DFT results

Experimentally, PtBi2 (Pa-3) has a volume of 25.08 Å³/atom (diffraction). HISS predicts that pyrite-type PtBi2 (Pa-3) has a volume of 25 Å³ per atom.
PBEsol gives BaRh3B2 (P6/mmm) (+2% biaxial strain in the (0001) plane) a volume of 14 Å³ per atom.
WC gives SrGaSi (P-6m2) a volume of 23 Å³ per atom.
PET-OMAD-S (machine-learned potential) predicts that Ge2Si3 (R-3m) has a volume of 21 Å³ per atom.
r2SCAN+D3(BJ) gives Al4TeSeS2 (R3m) (pressure: 2 GPa) a volume of 23 Å³ per atom.
LDA gives SnSiO4 (Cmmm) a volume of 10 Å³ per atom.
r²SCAN predicts that MgHgTe2 (Pmn2_1) (pressure: 3 GPa) has a volume of 32 Å³ per atom.
When unstrained InN (P63mc) is measured, the volume is 15.39 Å³/atom (diffraction). PET-OMAD-S (machine-learned potential) predicts that wurtzite InN (P6_3mc) ((10-10) biaxial strain, ε = -3%) has a volume of 15 Å³ per atom.
In the lab, MgTe (P63mc) shows a volume of 32.42 Å³/atom (diffraction). r2SCAN+D4 predicts that MgTe (R-3m) has a volume of 33 Å³ per atom.
HSE12 gives Y3Zr3Sb2As4 (P-1) a volume of 23 Å³ per atom.
LAK predicts that VMoAs2 (P-3m1) has a volume of 16 Å³ per atom.
r²SCAN predicts that TiTaZn4 (P4/mmm) has a volume of 15 Å³ per atom.